Simulation summary

When Sc3Rh2Pt in P4/mmm, No. 123 is calculated with DFT-r2SCAN, the enthalpy of formation is -1.17 eV atom⁻¹.

When Na2AlGaP2H2 in Cm, No. 8 is calculated with PBEsol+D3 (remark: doubtful: it includes the strain energy of another functional's geometry), the mixing enthalpy with respect to P63mc NaAlPH and P63mc NaGaPH is 1.607 meV per atom.

We ran DFT (LDA) on the Pb3SSeTe(100) surface in C2/m, No. 12 (19.5 Å thick film) (remark: doubtful: it includes the strain energy of another functional's geometry) and found that its surface energy per unit area is 0.55 J m-2.

When a (001) film of VPt3 (thickness ≈ 9 Å, indexed as {0001} in the underlying hexagonal cell, Pd substituted for the outermost Pt) is calculated with DFT-HSE06, the calculated band gap is 0.00 eV.

When neutral V(Sn) (next to 5 Ni and 1 Sn) in Ni7Sn8 in P2/m, No. 10 (30-site supercell) is calculated with DFT-r2SCAN, the density of electronic states g(E) within roughly 0.4 eV on either side of the Fermi level is 0.469 states/eV per atom.

When Hg substituting for Au in Ca4AuBi3 in P4/mmm (1 in 4) is calculated with optB86b-vdW (remark: doubtful: it includes the strain energy of another functional's geometry), the ΔE_sub is 0.39 eV.

We ran DFT-r2SCAN on Ga(Zn) (site 1 of 3) in YbZn11 in I4_1/amd, No. 141 (site fraction 1/22) (remark: doubtful) and found that its density of electronic states g(E) within roughly 0.4 eV on either side of the Fermi level is 0.776 states/eV per atom.

We ran DFT-HSE06 on LaY3Ni4O10 in Pm and found that its bulk modulus B is 161 GPa.

We ran DFT-HSE06 on the Ag4Cu(101) surface in P4/nmm, No. 129 (11.3 Å thick film) (remark: doubtful) and found that its work function Φ is 4.11 eV.

We ran DFT-r2SCAN on neutral Ge(Pt) (5-fold site) in La2Pt3InGe4 in P-4m2, No. 115 (30-site supercell) and found that its density of electronic states g(E) within roughly 0.4 eV on either side of the Fermi level is 0.278 states/eV per atom.

When Se(Te) (6-fold site) in hexagonal Sb2Te in P-3m1, No. 164 (site fraction 1/12) is calculated with rVV10, the ΔE_sub is -0.22 eV.

When Ti2Ni2GeSi in R3m, No. 160 is calculated with DFT-HSE06, the calculated maximum gap around the Fermi energy is 0.933 eV and the calculated HOMO-LUMO energy gap ΔE_HL is 0.933 eV.

When neutral V(Pd) (site 2 of 4) in Pd7Cu3 in C2/m, No. 12 (supercell size: 30 atoms, chemical potential limit: Pd-rich) is calculated with PET-OMat-S (machine-learned potential), the ΔE_f is 1.34 eV.

When Zn4SeTe3 in P-43m, No. 215 is calculated with DFT-r2SCAN, the lattice constant a is 6.004 Å.

We ran SevenNet-0 (machine-learned potential) on HfGeO4 in P4/nbm, No. 125 and found that its bulk modulus B is 237 GPa. Measurements on HfGeO4 (I41/a) find a bulk modulus of 242 GPa (high-pressure angle-dispersive powder X-ray diffraction).

We ran DFT-r2SCAN on CuHg2GaS4 in I-42m, No. 121 and found that its calculated band gap is 0.26 eV.